Computed values

With r²SCAN, we obtain for Na2CaCdSb2 (Pmc21) a total magnetic moment per atom of 0.00 μ_B/atom.
With an independent-particle absorption spectrum (r²SCAN+rVV10, shifted to HSE06's gap), we obtain for monoclinic Rb3BN2 (C2/c, No. 15) a high-frequency dielectric constant ε_∞ in the independent-particle approximation of 3.44, a variation of the optical absorption onset with polarisation of 0.36 eV and a theoretical absorption onset relative to the band gap of 0.97 eV.
Calculations on FeSi-type RuSi (P213) with r²SCAN yield a total magnetic moment per atom of 0.00 μ_B/atom.
Calculations on tetragonal intermetallic Pt4BeZn2 (P4/mmm, No. 123) with GGA-PBEsol yield a resistivity of a square wire of width 8 nm at 300 K of 17.9 μΩ cm.
With r²SCAN, we obtain for trigonal Rb9Tl7V8O28 (rubidium thallium vanadium oxide) (P3m1, No. 156) a theoretical E_gap of 2.91 eV.
With r²SCAN, of the electrons alone, at long wavelengths, we obtain for BaBe2(PO4)2 (P21/c) a refractive index n of 1.611 and an optical anisotropy Δn of 0.017. In the lab, BaBe2(PO4)2 (minjiangite, P6/mmm) shows a refractive index of 1.587 (single crystal, at 589 nm, in the basal plane).
With r²SCAN+rVV10, we obtain for monoclinic Bi2O5Te (Cm, No. 8) a mean atomic volume of 16.5 Å^3/atom. Measurements on Bi2O5Te (Aem2) find a volume of 16.48 Å³/atom (diffraction).
With optB86b-vdW, we obtain for GeBrCl (Pmm2) a formation energy per atom of -0.64 eV atom⁻¹.
With GGA-PBEsol, we obtain for monoclinic Ac2MgHfO6 (actinium magnesium hafnium oxide) (P21/c, No. 14) a high-frequency relative permittivity of 4.73, a frequency of the softest optical mode at the Brillouin-zone center of 48 cm⁻¹, a maximum zone-center phonon frequency with LO-TO splitting of 766 cm⁻¹ and an average polar-mode frequency ⟨ω⟩ of 112 cm⁻¹.
Calculations on SrCu2P4 (I4/mmm) with r²SCAN yield a highest Γ-point phonon frequency without LO–TO splitting of 490 cm⁻¹, a lowest optic-mode frequency ω_opt,min of 65 cm⁻¹ and a frequency ω for in-phase motion of strontium and its periodic copies of 76 cm⁻¹.
Calculations on tetragonal ZnMnF4 (zinc manganese fluoride) (P-4m2, No. 115) with r²SCAN+U yield a total magnetic moment per atom of 0.00 μ_B/atom.
With r²SCAN, we obtain for CaYSi2 (Amm2) a theoretical density of 3.42 g/cm³, a ΔE vs. competing phases of 41 meV per atom, an E_coh per atom of 4.60 eV atom⁻¹ and a total density of states (TDOS) at E_F of 0.55 per eV per atom.
Calculations on MgGeN2 (I-42d) (temperature: 300) with r²SCAN+rVV10 yield a r2SCAN-BTE phonon thermal conductivity at 300 K, maximised over all directions of 72.55 W/mK, a lattice contribution to the thermal conductivity at 300 K (directional average, single isotope per element, r2SCAN + BTE) of 76.94 W/mK, a four-phonon (4ph) share of scattering among the phonons responsible for heat transport at 300 K from the Peierls–Boltzmann equation in r2SCAN of 2 % and a phonon mean-free-path at a normalised accumulated thermal conductivity of 0.5 at 300 K (Peierls–Boltzmann equation, r²SCAN) of 195.2 nm.
Calculations on HfCu2Si2 (I4/mmm) with r²SCAN yield a formation energy per atom of -0.40 eV atom⁻¹.
Calculations on orthorhombic ThOCN2 (Cmcm, No. 63) with r²SCAN yield a mean atomic volume of 13.1 Å^3/atom.
With r²SCAN, we obtain for alpha-NaFeO2-type BiKSe2 a formation energy per atom of -0.92 eV atom⁻¹.
Calculations on tetragonal BeB2S4 (I-42m, No. 121) with r²SCAN, Reuss's bound at 300 K yield a bulk modulus in the Reuss approximation at T = 300 K from the r2SCAN meta-GGA of 96 GPa.
With r²SCAN, we obtain for triclinic Ga2CaAsH2 (P1, No. 1) a total magnetic moment per atom of 0.00 μ_B/atom.
With r²SCAN, we obtain for Th4RhPd (I422) a theoretical density of 12.04 g/cm³, a ΔE vs. competing phases of 48 meV per atom, an E_coh per atom of 6.10 eV atom⁻¹ and a total density of states (TDOS) at E_F of 1.01 per eV per atom.
Calculations on hexagonal antimony tribromide (SbBr3) (P63, No. 173) with r²SCAN+D3 yield a total magnetic moment per atom of 0.00 μ_B/atom.
Calculations on Li5Pd4Zn2Ga7 (P-3m1) with r²SCAN yield a bulk modulus K of 91 GPa.
With r²SCAN, we obtain for Cs4Au7Sn2 (R-3m) a formation energy per atom of -0.42 eV atom⁻¹.
With r²SCAN, we obtain for TiPt2Al3 (Pn-3m) a mean atomic volume of 17.6 Å^3/atom.
Calculations on hexagonal intermetallic Hf3Zr4Zn (P-6m2, No. 187) with GGA-PBEsol yield a resistivity of a square wire of width 8 nm at 300 K of 155.4 μΩ cm.
Calculations on orthorhombic ordered Sr0.5Ca0.5Ga3 (Imma, No. 74) with r²SCAN+rVV10 yield a total magnetic moment per atom of 0.00 μ_B/atom.
With r²SCAN, we obtain for Na2AgBi (Cmcm) a total magnetic moment per atom of 0.00 μ_B/atom.
Calculations on tetragonal thorium nitride bromide (ThNBr) (P4/nmm, No. 129) with HSE yield a theoretical E_gap of 3.67 eV.
With r²SCAN, we obtain for orthorhombic intermetallic Ra2AuTl (Pmma, No. 51) a formation energy per atom of -0.54 eV atom⁻¹.
Calculations on orthorhombic MnThSe3 (manganese thorium selenide) (Cmcm, No. 63) with r²SCAN yield a largest principal effective mass of holes of 1.48 m_e, a vertical energy spacing from the valence band edge to the next band below of 0.57 eV, a minimum energy separation to the next conduction band for states near the CBM of 0.41 eV and a minimum VB1–VB2 splitting over states near the VBM of 0.41 eV.
Calculations on rhombohedral intermetallic BaTl6 (R-3m, No. 166) with r²SCAN yield a fraction of incident solar radiation absorbed by a flat surface of 23 %, a plasmonic quality factor −ε_1/ε_2 at 633 nm of 1.30, a R(633 nm) of 76 %, a luminous transmittance in daylight (10 nm film) of 31 % and a polarised reflectance contrast ΔR at 633 nm of 5 points.
Calculations on cubic CsSnI3 (Pm-3m) with r²SCAN, averaged at 300 K yield an average hole effective mass of 0.054 m_e.
Calculations on tetragonal Hf2MoB2 (hafnium molybdenum boride) (P4/mbm, No. 127) with r²SCAN yield a total magnetic moment per atom of 0.00 μ_B/atom.